Simulation summary

Task: estimate the DFT (PBEsol) result for layered h-AlN (constrained flat) with 8.33% La on the cation sublattice and the dopants successively filling adjacent c-planes (supercell of Al44La4N48, σ_ij = 0 for all components) (remark: not checked against measurements).
Answer: lattice constant a 3.382 Å and c-axis lattice constant 4.329 Å

Task: estimate the DFT-LDA result for ZrO2 (polar orthorhombic, Pca2_1) co-doped with Gd on 6.25% and Sc on 6.25% of cation sites, with charge-compensating vacancies on 3.12% of the O sublattice (no applied stress, one SQS realization with cell contents Zr28Gd2Sc2O62) (remark: not checked against measurements; a more distorted form of the stress-free polar phase is lower).
Answer: lattice constant a 5.206 Å, b-axis length 5.033 Å and c-axis lattice constant 5.075 Å

Task: estimate the r2SCAN+rVV10 result for wurtzite AlN with Ca on 16.7% of the cation sites and Ti on 16.7% of the cation sites ((0001) film at +1% biaxial strain, one quasi-random Al32Ca8Ti8N48 cell) (remark: not checked against measurements).
Answer: lattice constant a 3.282 Å and c-axis lattice constant 5.049 Å

Task: estimate the r2SCAN+rVV10 result for Al0.67Sc0.33N (wurtzite), Gd content 12.5% of cation sites (no applied stress, one SQS realization with cell contents Al26Sc16Gd6N48) (remark: not checked against measurements).
Answer: lattice constant a 3.367 Å and c-axis lattice constant 5.041 Å

As measured, Al3Nb (I4/mmm) has a = 3.841, c = 8.609 Å (D0_22).
Task: estimate the DFT (PBEsol) result for D022 Al3Nb (I4/mmm).
Answer: a 3.823 Å and c lattice constant 8.568 Å

Experimentally, Ni2TaGa (Fm-3m) has a = 5.933 Å (Cu2MnAl type).
Q: What does DFT (r2SCAN) give for Ni2TaGa (Fm-3m) (remark: the lattice has imaginary phonons at 295 K in one or more functionals)?
A: The a is 5.923 Å.

As measured, CdTe (F-43m) has a = 6.48 Å (zincblende, 300 K).
Q: What does RPBE give for CdTe (F-43m)?
A: The a is 6.717 Å.

Task: estimate the DFT (PBEsol) result for NaCl-type GaN with 12.5% Zn and 12.5% Si substitution on the cation sublattice (no applied stress, one SQS realization with cell contents Ga36Zn6Si6N48) (remark: not checked against measurements).
Answer: lattice constant a 4.202 Å

Q: What does r2SCAN+rVV10 give for rutile TiO2 with 2 Ti replaced by In and 2 by Sb in a supercell of 8 formula units (most stable configuration found, fully relaxed, C2/m symmetry, ideal rutile axes, a ≤ b) (remark: not checked against measurements)?
A: The a is 4.671 Å, the cell length b is 4.671 Å, the c lattice parameter is 3.088 Å, the formula unit volume V_fu is 33.69 Å3 and the maximum absolute deviation of the lattice angles α, β, γ from 90° is 0.6 °.

Q: What does r2SCAN+rVV10 give for polar orthorhombic HfO2 (space group 29) with cation-site Mg at 6.25% and compensating O vacancies on 3.12% of the O sublattice (no applied stress, one SQS realization with cell contents Hf30Mg2O62) (remark: not checked against measurements)?
A: The lattice constant a is 5.204 Å, the b-axis length is 5.024 Å and the c-axis lattice constant is 5.059 Å.

In the lab, B2MgNi3 (P6422) shows a = 4.88, c = 8.787 Å (X-ray diffraction).
Task: estimate the DFT (r2SCAN) result for B2MgNi3 (No. 181).
Answer: a 4.842 Å and c lattice constant 8.696 Å

Q: What does DFT-LDA give for Mg/F co-substituted rutile TiO2 (1 Ti-site Mg and 2 O-site F per 8 f.u.) (most stable configuration found, fully relaxed, C2/m symmetry, ideal rutile axes, a ≤ b) (remark: not checked against measurements)?
A: The a is 4.576 Å, the cell length b is 4.576 Å, the c lattice parameter is 2.930 Å, the formula unit volume V_fu is 30.67 Å3 and the maximum absolute deviation of the lattice angles α, β, γ from 90° is 1.2 °.

Task: estimate the DFT (r2SCAN) result for sphalerite-structure GaN:(Zn,Hf) with 4.17 at.% Zn and 4.17 at.% Hf relative to all cations (no applied stress, one SQS realization with cell contents Ga44Zn2Hf2N48) (remark: not checked against measurements).
Answer: lattice constant a 4.522 Å

Q: What does r2SCAN+rVV10 give for polar Pca2₁ ZrO2 with cation-site fractions of 3.12% Ca and 6.25% Nb (no applied stress, one SQS realization with cell contents Zr29Nb2CaO64) (remark: not checked against measurements)?
A: The lattice constant a is 5.271 Å, the b-axis length is 5.056 Å and the c-axis lattice constant is 5.083 Å.

Q: What does r2SCAN+rVV10 give for ZrO2 (polar orthorhombic, Pca2_1) co-doped with Al on 3.12% and Gd on 3.12% of cation sites, with charge-compensating vacancies on 1.56% of the O sublattice (no applied stress, one SQS realization with cell contents Zr30AlGdO63) (remark: not checked against measurements)?
A: The lattice constant a is 5.278 Å, the b-axis length is 5.072 Å and the c-axis lattice constant is 5.103 Å.

Task: estimate the DFT-LDA result for Sn-doped polar orthorhombic HfO2 (Pca2₁) with Sn on 6.25% of cation sites ((001) thin film under +2% biaxial strain, one quasirandom Hf30Sn2O64 supercell) (remark: not checked against measurements).
Answer: lattice constant a 5.290 Å, b-axis length 5.077 Å and c-axis lattice constant 4.942 Å